| formula | symmetry | case | method | remark | calculated Eg [eV] | observed |
|---|---|---|---|---|---|---|
| rhombohedral AlAsGaSb | R3m, rhombohedral | - | GGA-PBE | - | 0.2 | - |
| titania-II | Pbcn, orthorhombic | -1.5% biaxial strain in the (001) plane | GLLB-SC | - | 4.7 | TiO2 (Pbcn): optical gap 3.18 eV (nanostructure, roughly, taken as an indirect gap, at an unstated temperature, by EELS and diffuse reflectance, on a nanocrystalline powder) |
| hexagonal diamond Si | P63/mmc | - | GGA-PBE | - | 0.4 | band gap 1.2 eV (4-layer polytype, optical transmission) |
| Al2SeS | P-3m1 | - | PBE+D3(BJ) | - | 1.2 | - |
| orthorhombic Al4Ge3SiY4 | Amm2, orthorhombic | +3% biaxial strain in the (001) plane | GGA-PBEsol | - | 0.0 | - |
| BiSbTe3 | P3m1 | at 2 GPa | PBEsol+D3 | doubtful: the gap is so narrow that the bands may be crossed or inverted | 0.0 | - |
| monoclinic AuCu7O4 | P2/m, monoclinic | - | B3LYP | - | 2.2 | - |
| rhombohedral TlBiSe2 (thallium bismuth selenide) | R-3m, rhombohedral | - | GGA-PBE | - | 0.2 | - |
| WSeTe | - | sheet, +0.75% uniaxial strain along a shortest lattice vector | HSE06@PBE | - | 1.9 | - |
| beta-tridymite silicon dioxide | - | - | GGA-PBEsol | - | 5.4 | SiO2 (amorphous, fused silica): band gap 9.0 eV (298 K) |
| cubic PbTiO3 (PTO) | Pm-3m, cubic | on the lattice of PbHfO3 | revPBE | - | 1.7 | - |
| hexagonal boron nitride | - | +1.6% uniaxial strain along [11-20] | HSE06@PBE | - | 4.7 | unstrained BN (hexagonal, P63/mmc): band gap 6.4 eV (approximate) |
| tetragonal GaIn3Te4 | I422, tetragonal | +2% biaxial strain in the (001) plane | GGA-PBE | - | 0.3 | - |
| monoclinic C4Ta4TiV | C2/m, monoclinic | +2% biaxial strain in the (001) plane | GGA-PBE | - | 0.0 | - |
| α-Ga2O3 | R-3c | +3% biaxial strain in the (0001) plane, other dimensions held | HSE06@PBE | - | 3.6 | unstrained Ga2O3 (α, corundum, R-3c): band gap 5.1 eV |
| rhombohedral InSbSe3 | R3m, rhombohedral | -1.5% biaxial strain in the (0001) plane | r²SCAN+D3(BJ) | - | 0.7 | unstrained InSbSe3 (α, orthorhombic): band gap 1.1 eV |
| GaAlN2 | P4/mmm | - | HSE06@PBE | - | 2.1 | - |
| hexagonal CdPbSSe | P6_3mc, hexagonal | -2.25% uniaxial strain along [0001], other dimensions held | HSE | - | 1.9 | - |
| rhombohedral NaNO3 (sodium nitrate) | R3m, rhombohedral | - | HSE06@PBE | - | 4.7 | - |
| tetragonal NbTe4 (niobium tetratelluride) | P4/mcc, tetragonal | - | LDA | - | 0.0 | band gap 0 eV (metallic, no gap) |
| MgZnO2 | P-4m2 | +3% shear strain between [100] and [001] | GW (G0W0@PBE) | - | 3.6 | MgZnO2 (alloy, P63mc): band gap 4.5 eV (film) |
| orthorhombic Br3Cl3Cs2Cu2 | Fmm2, orthorhombic | - | PBE+D3(BJ) | doubtful: the gap is so narrow that the bands may be crossed or inverted | 0.1 | - |
| cubic CsKO | F-43m, cubic | -0.8% biaxial strain in the (111) plane | PBE0 | - | 3.9 | - |
| trigonal CdHgS4Sn2 | P3m1, trigonal | - | PW91 | doubtful: it relaxed to a cell whose proportions differ from the given one's by over 8% | 0.0 | - |
| AlInGa2O6 | R3 | - | PBE0 | - | 5.2 | - |
| ZrSiO4 | P2 | - | HSE | - | 6.3 | ZrSiO4 (I41/amd): band gap 7.1 eV (estimate from synchrotron-excited luminescence spectra) |
| rhombohedral PbS4Zn3 | R3m, rhombohedral | - | GGA-PBEsol | - | 0.6 | - |
| rhombohedral LiO6RbTa2 | R3, rhombohedral | on the lattice of KLiTa2O6 | HSE06@PBE | - | 4.6 | - |
| SSeW | - | atomically thin sheet, -1% biaxial strain in its plane | GGA-PBE | - | 1.8 | - |
| 3C-silicon carbide | F-43m, cubic | at 4 GPa | GW (G0W0@PBEsol) | - | 2.2 | SiC (3C, F-43m) at ambient pressure: band gap 2.2 eV (bulk) |
| monoclinic C3Si2Sn5 | Cm, monoclinic | on the lattice of Ge5Si2C3 | GGA-PBEsol | - | 0.0 | - |
| trigonal CdMgSe10Zn8 | P3m1, trigonal | - | mBJ | - | 2.4 | - |